{"formula": "cubic CaSiO3 perovskite", "sg": "Pm-3m", "xc": "hybrid DFT (HSE06)", "calculated band gap [eV]": 5.90}
{"formula": "tetragonal TaYO₄", "sg": "I4₁/amd", "xc": "hybrid DFT (HSE06)", "calculated band gap [eV]": 6.02, "expt.": "TaYO4 (phase not stated): optical gap 5.1 eV (absorbance spectrum)"}
{"formula": "orthorhombic Sc₂AsSe", "sg": "Pmmn", "xc": "hybrid DFT (HSE06)", "calculated band gap [eV]": 0.00}
{"formula": "orthorhombic Al₄P₂AsSb", "sg": "Amm2", "case": "under biaxial strain of +1.5% in the (001) plane, other dimensions fixed", "xc": "DFT (r2SCAN)", "calculated band gap [eV]": 0.91}
{"formula": "tetragonal GaRh₂B₂", "sg": "I4/mmm", "xc": "vdW-DF-C09", "calculated band gap [eV]": 0.00}
{"formula": "cubic Zn₂AuTa", "sg": "Fm3̄m", "xc": "vdW-DF-cx", "calculated band gap [eV]": 0.00}
{"formula": "monoclinic La₈Se₁₁S", "sg": "Pm", "xc": "DFT (r2SCAN)", "calculated band gap [eV]": 1.07}
{"formula": "trigonal Zr₂N", "sg": "P3̄m1", "xc": "MS-PBEl", "calculated band gap [eV]": 0.00}
{"formula": "tetragonal In₃CdBa", "sg": "I4̄m2", "case": "+2% [100] uniaxial strain, lateral dimensions fixed", "xc": "hybrid DFT (HSE06)", "calculated band gap [eV]": 0.00}
{"formula": "monoclinic PdCsCl₃", "sg": "C2/m", "case": "fixed CsPdBr₃ cell", "xc": "hybrid DFT (HSE06)", "calculated band gap [eV]": 3.23}
{"formula": "half-Heusler IrTiSb", "sg": "F4̄3m", "case": "uniaxial strain ∥ [110]: -1.2%", "xc": "DD-RSH-CAM", "calculated band gap [eV]": 1.50, "expt.": "unstrained IrTiSb (F-43m): optical gap 2.4 eV (diffuse reflectance)"}
{"formula": "rhombohedral Mg₂SeTe", "sg": "R3m", "xc": "r²SCAN0", "calculated band gap [eV]": 3.58}
{"formula": "orthorhombic ZnMg₃Se₄", "sg": "Amm2", "case": "under biaxial strain of +2% in the (010) plane, other dimensions fixed", "xc": "WC", "calculated band gap [eV]": 1.80}
{"formula": "1T-HfSe2", "sg": "P-3m1", "case": "at 3 GPa", "xc": "PBE0", "calculated band gap [eV]": 1.53, "expt.": "HfSe2 (P-3m1) at ambient pressure: band gap 1.13 eV"}
{"formula": "Heusler TiRu2Al", "sg": "Fm-3m", "xc": "hybrid DFT (HSE06)", "calculated band gap [eV]": 0.00}
{"formula": "Ag8Al", "sg": "I4/mmm", "case": "+3% biaxial strain in the (110) plane, other dimensions held", "xc": "hybrid DFT (HSE06)", "calculated band gap [eV]": 0.00}
{"formula": "tetragonal TaKN₂", "sg": "I4̄2d", "xc": "hybrid DFT (HSE06)", "calculated band gap [eV]": 3.65, "expt.": "TaKN2 (Pbca): band gap 2.5 eV (powder, diffuse reflectance)"}
{"formula": "orthorhombic AuFrS", "sg": "Cmcm", "xc": "DD-r²SCANH", "calculated band gap [eV]": 3.11}
{"formula": "tetragonal Pd₃NiNb₄Ta₄", "sg": "I4mm", "xc": "r²SCAN+SOC", "calculated band gap [eV]": 0.00}
{"formula": "rhombohedral AlGa₂BP₄", "sg": "R3m", "xc": "hybrid DFT (HSE06)", "calculated band gap [eV]": 1.66}
{"formula": "cubic CdBa₂SeO₆", "sg": "Fm3̄m", "xc": "GW (G₀W₀@r²SCAN)", "calculated band gap [eV]": 1.83}
{"formula": "orthorhombic AlGa₃P₃As", "sg": "Amm2", "xc": "hybrid DFT (HSE06)", "calculated band gap [eV]": 2.04}
{"formula": "triclinic Zn₂Ge₂P₂SbAs", "sg": "P1", "xc": "TASK", "calculated band gap [eV]": 1.21}
{"formula": "Rh2PdZn3", "sg": "P4/mmm", "case": "at 4 GPa", "xc": "r²SCAN+D3(BJ)-ATM", "calculated band gap [eV]": 0.00}
{"formula": "tetragonal Hg₂Cd₃Se₅", "sg": "I4̄m2", "case": "uniaxial strain ∥ [100]: -2%", "xc": "DFT (PBEsol)", "calculated band gap [eV]": 0.00}
{"formula": "monoclinic CaMgRa₂Se₄", "sg": "P2/m", "xc": "DFT (r2SCAN)", "calculated band gap [eV]": 2.24}
{"formula": "orthorhombic Ag₃Pd₅", "sg": "Cmmm", "case": "uniaxial strain ∥ [010]: +1.6%", "xc": "HISS", "calculated band gap [eV]": 0.00}
{"formula": "tetragonal LuYPAsO₈", "sg": "I4̄m2", "xc": "hybrid DFT (HSE06)", "calculated band gap [eV]": 6.42}
{"formula": "rhombohedral KCsBr₂", "sg": "R3̄m", "case": "pressurized to 1 GPa", "xc": "HSE12", "calculated band gap [eV]": 5.95}
{"formula": "CdZnS2", "sg": "Cm", "xc": "hybrid DFT (HSE06)", "calculated band gap [eV]": 2.53}
{"formula": "monoclinic Ag₂SiS₃", "sg": "Cc", "case": "pressurized to 4 GPa", "xc": "hybrid DFT (HSE06)", "calculated band gap [eV]": 2.69}
{"formula": "rhombohedral Ga₂In₃As₄Sb", "sg": "R3m", "case": "pressurized to 4.5 GPa", "xc": "DFT (PBEsol)", "calculated band gap [eV]": 0.00}